Within r2SCAN+SOC, Y$_{2}$ScInGa$_{2}$N$_{6}$ (Cm, No. 8) (remark: doubtful: it includes the strain energy of another functional's geometry) is found to have an alloy formation enthalpy from the Cm parent compounds Sc$_{3}$InGa$_{2}$N$_{6}$ and Y$_{3}$InGa$_{2}$N$_{6}$ of 19.59 meV per atom.

Within r²SCAN, Fe substituting for Ti in TiPN3 (Amm2) (1 in 6) is found to have a lattice parameter a of 2.799 Å, a unit-cell parameter b of 5.287 Å, a c lattice constant of 8.533 Å, a ⟨d$_{NN}$⟩ (dopant site, 5-fold coordination) of 1.951 Å and a relative change in volume per atom of -0.729 %.

wurtzite boron phosphide was studied in SevenNet-l3i5 (machine-learned potential), where its atomic volume equals 11.8 Å³ per atom. In experiments on BP (F-43m), the volume is 11.68 Å³/atom (diffraction).

Within PBE, MoGeSi (I4mm, No. 107) is found to have a near-Fermi-level density of states (DOS, window half-width ≈ 0.2 eV) of 0.120 states/eV per atom.